According to PBE+D3(BJ), MoWS₄ [P-6m2] (biaxially strained by -2% in the (0001) plane) has a calculated band gap of 0.86 eV. When unstrained MoWS4 (alloy, P63/mmc) is measured, the band gap is 1.4 eV (photoluminescence at ambient conditions).
At the HSEsol level, Cu₂CdTiS₄ [I-42m] (-2.25% biaxial strain parallel to (110), zero out-of-plane strain) shows a calculated band gap of 1.69 eV.
According to GFN1-xTB (tight binding), AlB₇N₈ [Imm2] (under an applied pressure of 6 GPa) has a calculated band gap of 0.38 eV.
According to HSE06@PBE, Cd₄S₃Se [Cm] (biaxially strained by -1.5% in the (001) plane) has a calculated band gap of 1.70 eV.
At the PW91 level, CsRbCd₂F₆ [Fm-3m] (uniaxial strain ∥ [111]: +2%, transverse dimensions constant) shows a calculated band gap of 3.23 eV.
At the DFT-PBEsol level, K4Pd3AuPb4 [C222] shows a calculated band gap of 0.00 eV.
At the DFT-PBE level, HfZr₃O₈ [I-42m] (biaxially strained by +0.75% in the (001) plane) shows a calculated band gap of 4.03 eV.
According to PBE0, Ba2SrTi3O9 [Pmm2] (+2% uniaxial strain along [010]) has a calculated band gap of 3.98 eV.